When ZnAl2O4 (Fd-3m) is measured, the volume is 9.44 Å³/atom (diffraction). PBEsol gives gahnite (zinc aluminate) a volume of 9.5 Å³/atom.
PBE+D3(BJ) gives a 2D sheet of 1T-tantalum disulphide (layer number N = 1) a mean distance to the nearest neighbour of 2.472 Å, a height between the outermost atoms of 3.087 Å and a lattice constant a of 3.345 Å.
PBE+D3(BJ) predicts that gallium-site mercury (Hg_Ga) (site 1 of 2) in Ga2AlN3 (No. 186) (on 1 of 12 sublattice sites) (remark: doubtful: it includes the strain energy of another functional's geometry) has a substitution energy of 5.18 eV.
r2SCAN predicts that ZrTiGe2Si2 (C2) has a volume of 16.2 Å³/atom.
PBEsol gives barium-site potassium (K_Ba) in BaMn2Sb2 (No. 139) (on 1 of 5 sublattice sites) a lattice constant a of 4.259 Å, a lattice constant c of 13.91 Å, a mean distance from the doped site to its 8 nearest neighbours of 3.569 Å and a change in volume per atom of -0.187 %.
PBEsol gives La2Co3 (No. 64) a net moment of 0.34 μB/atom.
rVV10 gives a neutral silver vacancy defect (Vac_Ag) in ReAg2Cl6 (No. 148) (36-atom supercell) (remark: not the ground state) a net spin moment of the cell of 11 μB and a largest spin moment on one atom of 1.632 μB.
r2SCAN predicts that zirconium-site yttrium (Y_Zr) in HfTiZr2O8 (No. 21) (on 1 of 6 sublattice sites) has a substitution energy of 2.76 eV.